HSE06 hybrid DFT predicts that V7O15 (P1) has a volume of 14 Å³/atom.

r2SCAN meta-GGA gives AgFeF5 (P-1) a volume of 13 Å³/atom.

r²SCAN+rVV10 predicts that CsZn₄BiAs₂ (#123) has a volume of 25 Å³/atom.

Measurements on BiBO3 (P21/c) find a volume of 13.07 Å³/atom (diffraction). r²SCAN+rVV10 gives BiBO₃ (#9) a volume of 13 Å³/atom.

r²SCAN+rVV10 predicts that Eu(OH)₂ (#164) has a volume of 12 Å³/atom.

Experiment gives NaNbO3 (Pm-3m) a volume of 12.24 Å³/atom (diffraction). r2SCAN meta-GGA predicts that NaNbO3 (Pm-3m) has a volume of 12 Å³/atom.

r²SCAN+U gives CsNaFeO₃ (#63) a volume of 15 Å³/atom.

r²SCANh gives RbInCrF₄ (#8) a volume of 20 Å³/atom.

r2SCAN meta-GGA predicts that WCo₃B₂ (#166) has a volume of 9 Å³/atom.

r2SCAN meta-GGA gives CsBaUZrO6 (P-421m) a volume of 16 Å³/atom.

HSEsol predicts that K2PdS2 (Immm) has a volume of 23 Å³/atom.

DFT (PBE) gives La₂CeO₄Te (#123) a volume of 19 Å³/atom.

As measured, LaCoGe (P4/nmm) has a volume of 20.60 Å³/atom (diffraction). DFT (PBE) gives LaCoGe (#129) a volume of 21 Å³/atom.

r2SCAN meta-GGA predicts that CrHf2CN2 (C2/m) has a volume of 11 Å³/atom.

r2SCAN meta-GGA predicts that CsKPtP₂ (#63) has a volume of 29 Å³/atom.

r2SCAN meta-GGA predicts that Gd2UO3N2 (R-3m) has a volume of 13 Å³/atom.

r2SCAN meta-GGA predicts that Na5Mg3Mn2Se10 (C2/m) has a volume of 22 Å³/atom.

r²SCAN+U gives NiFeOF3 (Pmn21) a volume of 11 Å³/atom.

r²SCAN+U gives Mn₂(SO₄)₃ (#60) a volume of 13 Å³/atom.

r²SCAN+rVV10 predicts that CaPd3Cu2As3 (Cmcm) has a volume of 17 Å³/atom.

DFT (PBE) gives Ag₂MnTeO₆ (#163) a volume of 13 Å³/atom.

r2SCAN meta-GGA predicts that BaSrO₂ (#123) has a volume of 19 Å³/atom.

r²SCAN+rVV10 predicts that MgGa₂Te₄ (#166) has a volume of 31 Å³/atom.

r2SCAN meta-GGA predicts that MgFe₂S₄ (#160) has a volume of 19 Å³/atom.